First-principles data

HISS predicts that Ga4AlInN6 (Cmmm) (+0.8% uniaxial strain along [001]) has a calculated minimum direct band gap of 3.547 eV, an energy difference ΔE with respect to the unstrained lattice of 0.503 meV atom⁻¹ and a uniaxial stress (tension positive) of 2.043 GPa.
DFT (LDA) predicts that Pt5S8Se2 (P-3m1, trigonal) has a calculated minimum direct band gap of 0.751 eV.
DFT-HSE06 predicts that Hg6PbCdSe8 (Pm, monoclinic) has a calculated minimum direct band gap of 0.976 eV and a median of the optical transition energies of 4.098 eV.
Hartree-Fock gives CaBaNH (P6_3mc, hexagonal) (+2.4% axial strain in the [0001] direction) a calculated minimum direct band gap of 8.849 eV.
r²SCANh predicts that thortveitite (scandium pyrosilicate) (C2/m, monoclinic) (pressure: 10 GPa) has a calculated minimum direct band gap of 6.476 eV.
HSEsol gives C4H8N10O8 (P-1, triclinic) (pressure: 3 GPa) a calculated minimum direct band gap of 3.745 eV and a hole conductivity effective mass (directional harmonic mean) of 3.529 mₑ.
DFT-HSE06 predicts that MnNa2SiSe4 (P-4, tetragonal) (biaxially strained by +1% in the (100) plane) has a calculated minimum direct band gap of 2.934 eV and a highest spin magnetic moment among all atomic sites of 4.425 μB.
evGW0@r²SCAN predicts that Ga2PAs (Cm, monoclinic) has a calculated minimum direct band gap of 2.203 eV. In experiments on GaP0.5As0.5 (alloy, F-43m), the smallest direct gap is 2.04 eV (polycrystal, 1e+17 carriers per cm³, 300 K, electroreflectance).
DFT-HSE06 predicts that Sn2SrBaCl12 (R-3m, rhombohedral) has a calculated minimum direct band gap of 3.745 eV.
B3LYP gives Al3PAsSb (P3m1, trigonal) a calculated minimum direct band gap of 1.915 eV.
DFT-HSE06 predicts that CuAlTe2 (I-42d) (-2.25% uniaxial strain along [001], other dimensions held) has a calculated minimum direct band gap of 2.248 eV and a hole conductivity effective mass (directional harmonic mean) of 0.314 mₑ. Experimentally, unstrained CuAlTe2 (I-42d) has a band gap of 2.06 eV.
evGW0@PBEsol gives Ag2In2Te3S (C2) a calculated minimum direct band gap of 0.764 eV.
TASK predicts that C6HCl2N3O6 (C2) (at 1.5 GPa) has a calculated minimum direct band gap of 3.255 eV.
HSE12s predicts that PtHfS3Te (P3m1, trigonal) (+3% axial strain in the [0001] direction) has a calculated minimum direct band gap of 1.635 eV and a median of the optical transition energies of 3.702 eV.
GLLB-SC predicts that SiO2 (Fd-3m) has a calculated minimum direct band gap of 10.16 eV. When SiO2 (P42/mnm) is measured, the optical gap is 8.75 eV (single crystal, 290 K, optical absorption threshold).
DFT-PBEsol gives V2AgScO7 (C2, monoclinic) (-2.4% axial strain in the [100] direction) a calculated minimum direct band gap of 1.835 eV.
HSE06+D3 predicts that Li2TeCl6 (P-31m, trigonal) (uniaxial [1-100] strain of +4.5%, laterally clamped) has a calculated minimum direct band gap of 3.520 eV, an energy difference ΔE with respect to the unstrained lattice of 5.056 meV atom⁻¹ and a uniaxial stress (tension positive) of 1.512 GPa.
DFT-HSE06 gives Li3VO4 (trilithium vanadate) (P2/c, monoclinic) (with the lattice vectors of Li3NbO4) a calculated minimum direct band gap of 3.975 eV and a hole conductivity effective mass (directional harmonic mean) of 1.662 mₑ. Experimentally, unstrained Li3VO4 (Pmn21) has an optical gap of 3.87 eV (single crystal, UV-visible transmission edge).
TASK gives CaAl2S4 (calcium thioaluminate) (I422, tetragonal) (uniaxial [100] strain of +1.6%, laterally clamped) a calculated minimum direct band gap of 5.031 eV. In the lab, CaAl2S4 (Fddd) shows an optical gap of 4.83 eV (at 13 K, by optical absorption, on a single crystal).
GLLB-SC gives CCl2F2 (Freon 12) (Fdd2, orthorhombic) (pressure: 3 GPa) a calculated minimum direct band gap of 8.832 eV.
DD-RSH-CAM gives 6H-carborundum (+1.8% [11-20]/[1-100] shear strain) a calculated minimum direct band gap of 4.335 eV. As measured, unstrained SiC (3C, F-43m) has a smallest direct gap of 6.0 eV (298 K).
DFT-PBEsol gives RbUO3Cl (P21/m) (+2% uniaxial strain along [100]) a calculated minimum direct band gap of 1.827 eV.
DFT-r2SCAN predicts that PF3 (phosphorus(III) fluoride) (Ama2, orthorhombic) (pressure: 2 GPa) has a calculated minimum direct band gap of 6.341 eV.
MS2 predicts that BaLi2SiSTeSe2 (Cm, monoclinic) has a calculated minimum direct band gap of 2.093 eV.
PBE0 predicts that Zn2In2As2SeS (Pm) has a calculated minimum direct band gap of 1.537 eV and a median of the optical transition energies of 5.824 eV.
DD-PBE0 predicts that C4H5NO4Se (P-1) has a calculated minimum direct band gap of 5.645 eV.
HLE17 predicts that Al5In2P7 (R3m, rhombohedral) has a calculated minimum direct band gap of 2.353 eV.
GLLB-SC predicts that CdMgS2 (P3m1, trigonal) (biaxially strained by +2% in the (10-10) plane) has a calculated minimum direct band gap of 3.425 eV.
DD-PBE0 gives CuCN (copper cyanide) (R3m, rhombohedral) a calculated minimum direct band gap of 4.330 eV.
DFT-r2SCAN gives thortveitite-type In2Ge2O7 (C2/m) (-1.2% biaxial strain in the (100) plane) a calculated minimum direct band gap of 2.746 eV. As measured, unstrained In2Ge2O7 (C2/m) has a band gap of 4.43 eV.
MVS predicts that La2STeH2 (P-3m1, trigonal) has a calculated minimum direct band gap of 2.260 eV.
DD-RSH-CAM predicts that Ca3BaSe4 (Cmmm, orthorhombic) has a calculated minimum direct band gap of 3.363 eV.